First-principles data

PBEsol run on Al2CS(11-20) surface in #160, 6.9 Å film finished: electron affinity χ = 3.81 eV
revPBE run on Cu2NCl(100) surface in #5, 9.5 Å film finished: electron affinity χ = 5.52 eV
PBEsol run on B3NP2 in Imm2, (100) surface, 7.5 Å film finished: electron affinity χ = 4.80 eV
LDA run on SiGe(11-20) surface in #166, 9.9 Å film, hydrogen-capped finished: electron affinity χ = 3.76 eV
PBE+D3(BJ) run on Bi2Te3 in #166, 2D form, 3 layers finished: electron affinity χ = 4.44 eV; vs lab value: Bi2Te3 (R-3m): electron affinity = 5.2 eV
PBE run on cubic CsI(110) surface, 16.5 Å film finished: electron affinity χ = 1.59 eV; vs lab value: CsI (Pm-3m): electron affinity = 0.1 eV
PBEsol run on CdHgTe2(100) surface in #31, 4.6 Å film finished: electron affinity χ = 3.48 eV
LAK run on HfSeS in #156, 2D form, 2 layers finished: electron affinity χ = 4.92 eV
LDA run on Cu3In2AlO6(010) surface in #12, 14.4 Å film finished: electron affinity χ = 4.38 eV
PBE run on GaAs(110) surface, 10.2 Å film finished: electron affinity χ = 4.08 eV; vs lab value: electron affinity = 4.05 eV (single crystal, (110) face, cleaved surface)
HSE06 run on 1T-HfS2 in #164, 2D form, 1 layer finished: electron affinity χ = 4.90 eV
PBE run on In2PSb, (11-20) film, about 9 Å thick ({110} on the underlying cubic axes), with As for the outermost Sb finished: electron affinity χ = 4.16 eV
PBE run on Li2PdO2(010) surface in #71, 7.6 Å film finished: electron affinity χ = 3.17 eV
PBEsol+D3(BJ) run on rock-salt SrSe(110) surface, 13.2 Å film finished: electron affinity χ = 2.42 eV; vs lab value: SrSe (Fm-3m): electron affinity = 1.77 eV (temperature dependence of conductivity and thermionic emission)
PBE+D3(BJ) run on MgCdSTe(11-20) surface in #156, 8.6 Å film finished: electron affinity χ = 3.88 eV
PBEsol run on Ga3NAs2(11-20) surface in #156, 7.5 Å film finished: electron affinity χ = 4.35 eV